First-principles data

Q: What does GGA-PBEsol give for Mn₂CrSn (No. 216) (remark: doubtful)?
A: The lowest optical phonon at the zone centre (negative if imaginary) is 142.2 cm⁻¹.

Task: estimate the HISS result for CsRb₂NbSe₃Te (No. 8) (+2% uniaxial strain along [010]).
Answer: lowest optical phonon at the zone centre (negative if imaginary) 25.89 cm⁻¹

Q: What does HSE06 hybrid DFT give for Rb2AuH5 (I4mm)?
A: The lowest optical phonon at the zone centre (negative if imaginary) is 60.20 cm⁻¹.

Q: What does GGA-PBEsol give for YMoPb (No. 129)?
A: The lowest optical phonon at the zone centre (negative if imaginary) is -58.08 cm⁻¹.

Q: What does GGA-PBEsol give for LaAu₂Cu₂ (No. 139)?
A: The lowest optical phonon at the zone centre (negative if imaginary) is 47.33 cm⁻¹.

Task: estimate the r2SCAN meta-GGA result for ZrNb₂W₃ (No. 123) (on the lattice of MoNb2W3).
Answer: lowest optical phonon at the zone centre (negative if imaginary) 66.49 cm⁻¹

Task: estimate the rev-vdW-DF2 result for Pt₂SeS (No. 69) (-2.25% uniaxial strain along [100], other dimensions held).
Answer: lowest optical phonon at the zone centre (negative if imaginary) 63.82 cm⁻¹

Task: estimate the rev-vdW-DF2 result for 1T-tin diselenide (No. 164).
Answer: lowest optical phonon at the zone centre (negative if imaginary) 119.5 cm⁻¹, mean lattice thermal conductivity at 300 K 4.832 W/(m K), lattice thermal conductivity across the c axis at 300 K 6.823 W/(m K), lattice thermal conductivity along the c axis at 300 K 0.850 W/(m K) and mean lattice thermal conductivity at 300 K with a single isotope of each element 4.908 W/(m K)
In the lab, it shows a thermal conductivity of 0.9 W/(m K) (single crystal, along c, 300 K, laser flash) and a thermal conductivity of 6.9 W/(m K) (single crystal, in the basal plane, 300 K, laser flash).

Q: What does PET-MAD-S 1.6 (machine-learned potential) give for SrLiSF (P4/nmm)?
A: The lowest optical phonon at the zone centre (negative if imaginary) is 106.1 cm⁻¹.

Task: estimate the r2SCAN meta-GGA result for Sn5Si3 (Amm2).
Answer: lowest optical phonon at the zone centre (negative if imaginary) 37.17 cm⁻¹

Q: What does r2SCAN meta-GGA give for NaLiRaSnSe₄ (No. 82) (+3.6% uniaxial strain along [001])?
A: The lowest optical phonon at the zone centre (negative if imaginary) is 55.92 cm⁻¹, the mean electronic relative permittivity is 4.896, the long-wavelength refractive index (mean over directions) is 2.213 and the birefringence (extraordinary less ordinary index) is -0.003.

Q: What does r2SCAN meta-GGA give for CaZnRuSi₂ (No. 119)?
A: The lowest optical phonon at the zone centre (negative if imaginary) is 146.3 cm⁻¹.

Task: estimate the non-SCC DFTB (tight binding) result for cubic boron nitride (+1.5% shear strain between [110] and [001]).
Answer: lowest optical phonon at the zone centre (negative if imaginary) 837.4 cm⁻¹

Task: estimate the r2SCAN+D3(BJ) result for Ba₂OsO₆ (No. 164).
Answer: lowest optical phonon at the zone centre (negative if imaginary) 97.63 cm⁻¹, mean electronic relative permittivity 5.486 and long-wavelength refractive index (mean over directions) 2.342

Task: estimate the MACE-MPA-0 (machine-learned potential) result for MgSc2SnO6 (R3).
Answer: lowest optical phonon at the zone centre (negative if imaginary) 179.7 cm⁻¹

Task: estimate the PET-OMat-S (machine-learned potential) result for TiSiC₂ (No. 115).
Answer: lowest optical phonon at the zone centre (negative if imaginary) 241.2 cm⁻¹, mean lattice thermal conductivity at 300 K 68.10 W/(m K), lattice thermal conductivity across the c axis at 300 K 81.64 W/(m K), lattice thermal conductivity along the c axis at 300 K 41.01 W/(m K) and mean lattice thermal conductivity at 300 K with a single isotope of each element 73.33 W/(m K)

Q: What does r2SCAN+D3(BJ) give for PdSe2Br2Cl4 (P-1)?
A: The lowest optical phonon at the zone centre (negative if imaginary) is 38.45 cm⁻¹.

Task: estimate the r2SCAN meta-GGA result for BC8 silicon (at 1.5 GPa).
Answer: lowest optical phonon at the zone centre (negative if imaginary) 173.3 cm⁻¹

Q: What does PET-OMat-S (machine-learned potential) give for MgHg₂ZnTe₄ (No. 156)?
A: The lowest optical phonon at the zone centre (negative if imaginary) is 19.86 cm⁻¹.

Q: What does PET-OMAD-S (machine-learned potential) give for HgZn₃Se₃Te (No. 160)?
A: The lowest optical phonon at the zone centre (negative if imaginary) is 23.94 cm⁻¹.

Q: What does GGA-PBEsol give for Ta₃B₄ (No. 71)?
A: The lowest optical phonon at the zone centre (negative if imaginary) is 143.2 cm⁻¹.

Task: estimate the PET-OMat-S (machine-learned potential) result for AuLi₂Zn (No. 216).
Answer: lowest optical phonon at the zone centre (negative if imaginary) 120.6 cm⁻¹

Q: What does optB88-vdW give for SrGe₂S₃ (No. 164)?
A: The lowest optical phonon at the zone centre (negative if imaginary) is -78.77 cm⁻¹.

Task: estimate the r2SCAN meta-GGA result for CdLaAg2 (R-3m).
Answer: lowest optical phonon at the zone centre (negative if imaginary) 43.63 cm⁻¹

Task: estimate the rVV10 result for ZrMoSe₄ (No. 187).
Answer: lowest optical phonon at the zone centre (negative if imaginary) 18.48 cm⁻¹

Task: estimate the r2SCAN meta-GGA result for wurtzite BP (P63mc) (+2.25% biaxial strain in the (11-20) plane, other dimensions held).
Answer: lowest optical phonon at the zone centre (negative if imaginary) 226.2 cm⁻¹

Task: estimate the EAM (force field) result for MgPt₅ (No. 65) (+0.75% uniaxial strain along [100]).
Answer: lowest optical phonon at the zone centre (negative if imaginary) 83.48 cm⁻¹

Q: What does GGA-PBEsol give for AuSiAs (No. 160) (+3% uniaxial strain along [11-20], other dimensions held)?
A: The lowest optical phonon at the zone centre (negative if imaginary) is 78.89 cm⁻¹.

Q: What does MACE-MPA-0 (machine-learned potential) give for MgMo₄AlC₂ (No. 187)?
A: The lowest optical phonon at the zone centre (negative if imaginary) is 61.69 cm⁻¹.

Task: estimate the PET-OMat-S (machine-learned potential) result for Sc₂NiAg (No. 123).
Answer: lowest optical phonon at the zone centre (negative if imaginary) 97.90 cm⁻¹

Task: estimate the r2SCAN meta-GGA result for chalcopyrite magnesium silicon phosphide.
Answer: lowest optical phonon at the zone centre (negative if imaginary) 132.5 cm⁻¹, mean lattice thermal conductivity at 300 K 26.29 W/(m K), lattice thermal conductivity across the c axis at 300 K 26.41 W/(m K), lattice thermal conductivity along the c axis at 300 K 26.04 W/(m K) and mean lattice thermal conductivity at 300 K with a single isotope of each element 26.90 W/(m K)

Task: estimate the r2SCAN meta-GGA result for La4Ga2Sn3Ge3 (C2).
Answer: lowest optical phonon at the zone centre (negative if imaginary) -31.81 cm⁻¹